{"formula": "sodium gallium telluride NaGaTe₂", "sg": "#140", "case": "(101) surface plane, 7.8 Å film", "xc": "HSE06@PBE", "ionization energy [eV]": 5.37}
{"formula": "scandium gallium sulfide ScGaS₃", "sg": "#156", "case": "freestanding sheet, 1 layer", "xc": "LDA", "remark": "doubtful", "ionization energy [eV]": 5.18}
{"formula": "molybdenum tungsten sulfide MoWS₄", "sg": "#12", "case": "freestanding sheet, 3 layers", "xc": "PBE+D3(BJ)", "electron affinity [eV]": 4.22}
{"formula": "InGaSc2Al4O12", "sg": "P-1", "xc": "PBE", "density [g/cm³]": 4.432, "mean distance to the nearest neighbour [Å]": 1.844, "lattice constant a [Å]": 5.087, "lattice constant b [Å]": 5.095, "lattice constant c [Å]": 8.305, "mean distance from In to its 4 nearest neighbours [Å]": 2.153}
{"formula": "gold silver antimonide AuAgSb", "sg": "#129", "case": "Ni atom occupying an Ag lattice site, 1 in 8", "xc": "PBEsol", "substitution energy [eV]": 0.12}
{"formula": "intermetallic Co₂Ni₃Cu", "sg": "#8", "xc": "EAM (force field)", "transverse speed of sound in a polycrystal [km/s]": 2.812, "elastic Debye temperature [K]": 418.8}
{"formula": "lithium hydroxide", "sg": "#129", "xc": "PBE+D3(BJ)", "energy of formation [eV/atom]": -1.61, "expt.": "formation enthalpy = -487.2 kJ/mol (tetragonal, 298 K)"}
{"formula": "WMoSeTe₃", "sg": "#156", "case": "neutral missing Te atom (site 1 of 3), 24-atom cell, from the pure elements", "xc": "rev-vdW-DF2", "defect formation energy [eV]": 2.53}
{"formula": "KCdSb", "sg": "P4/nmm", "case": "Ga substituting for Cd, 1 in 8", "xc": "PBEsol", "lattice constant a [Å]": 4.807, "lattice constant c [Å]": 8.095, "mean distance from the doped site to its 4 nearest neighbours [Å]": 2.857, "change in volume per atom [%]": 0.091}
{"formula": "YN", "sg": "Fm-3m", "case": "(001) surface, 9.6 Å film", "xc": "LDA", "remark": "doubtful: the gap is so narrow that the bands may be crossed or inverted", "computed smallest direct gap [eV]": 0.106, "expt.": "bulk YN (Fm-3m): smallest direct gap = 1.45 eV (powder, optical absorption edge)"}
{"formula": "Ag2InGaTe4", "sg": "I-4", "xc": "LDA", "shear modulus (Hill average) [GPa]": 17.61, "Young's modulus (Hill average) [GPa]": 47.46, "energy of mixing from AgInTe2 and AgGaTe2 in the I-42d structure [meV/atom]": 1.780, "Poisson's ratio (Hill average)": 0.348, "longitudinal speed of sound in a polycrystal [km/s]": 3.488, "transverse speed of sound in a polycrystal [km/s]": 1.684}
{"formula": "In₅SiGa₂Te₂Se₆", "sg": "#8", "case": "middle pair", "xc": "SevenNet-l3i5+D3(BJ) (machine-learned potential)", "remark": "doubtful: the cell, or its vacuum, may be too small for this result", "interaction energy of the pair (negative for attraction) [eV]": 0.391}
{"formula": "Au₂SbAsO₈", "sg": "#5", "xc": "MACE-MPA-0+D3(BJ) (machine-learned potential)", "remark": "doubtful: it relaxed to a cell whose proportions differ from the given one's by over 8%", "transverse speed of sound in a polycrystal [km/s]": 1.108, "elastic Debye temperature [K]": 145.0}
{"formula": "SnGe₃Si₁₂", "sg": "#8", "case": "P atom occupying a Si lattice site (site 1 of 12), 1 in 36", "xc": "PBEsol", "lattice constant a [Å]": 16.88, "lattice constant b [Å]": 3.943, "lattice constant c [Å]": 12.97, "mean distance from the doped site to its 4 nearest neighbours [Å]": 2.343, "change in volume per atom [%]": -0.608}
{"formula": "indium gallium aluminum phosphide InGaAlP₃", "sg": "#44", "case": "(010) surface plane, 7.9 Å film", "xc": "HSE06@PBE", "electron affinity [eV]": 3.89}
{"formula": "Ag₂BrCl", "sg": "#123", "xc": "LDA", "shear modulus (Hill average) [GPa]": 9.93, "Young's modulus (Hill average) [GPa]": 28.29, "Poisson's ratio (Hill average)": 0.424, "longitudinal speed of sound in a polycrystal [km/s]": 3.391, "transverse speed of sound in a polycrystal [km/s]": 1.230, "elastic Debye temperature [K]": 150.9}
{"formula": "Bi₂BrCl₂I₃", "case": "freestanding sheet", "xc": "PET-MAD-S 1.6+D3(BJ) (machine-learned potential)", "energy of mixing from Bi2Br3I3 and Bi2Cl3I3 as such sheets [meV/atom]": 0.191}
{"formula": "intermetallic Ti₂CoCu (010) surface", "sg": "#11", "case": "4.5 Å film", "xc": "LDA", "mean distance to the nearest neighbour [Å]": 2.346, "distance between the film's outermost nuclei [Å]": 3.081, "shortest distance between two atoms [Å]": 2.280}
{"formula": "Pt₂GeSi (110) surface", "sg": "#26", "case": "9.3 Å film", "xc": "r2SCAN", "work function [eV]": 4.93}
{"formula": "indium gallium aluminum arsenide InGaAl₃As₅", "sg": "#160", "case": "(11-20) surface plane, 8.2 Å film", "xc": "PW91", "remark": "doubtful: it includes the strain energy of another functional's geometry", "surface energy [J/m2]": 0.61}
{"formula": "HfGeZrTiO₈", "sg": "#5", "case": "neutral missing O atom (next to 1 Ti), 24-atom cell, from the pure elements", "xc": "PBEsol", "remark": "doubtful: it relaxed to a cell whose proportions differ from the given one's by over 8%", "defect formation energy [eV]": 5.89}
{"formula": "In₂PAs", "sg": "#160", "xc": "HSE06", "computed band gap [eV]": 0.58}
{"formula": "In₅P₂AsSb₂", "sg": "#8", "case": "neutral Sb on the In site (next to 3 P and 1 Sb), 30-atom cell", "xc": "B3LYP", "remark": "doubtful: the k-mesh, or the interpolation on it, may be too coarse", "computed widest gap near the Fermi level [eV]": 0.343, "computed gap between filled and empty levels [eV]": 0.343}
{"formula": "intermetallic CoFe", "case": "slab cut parallel to the (001) plane, about 8 Å thick ({110} on the underlying cubic axes), with Mn for the outermost Fe", "xc": "revPBE", "computed band gap [eV]": 0.00}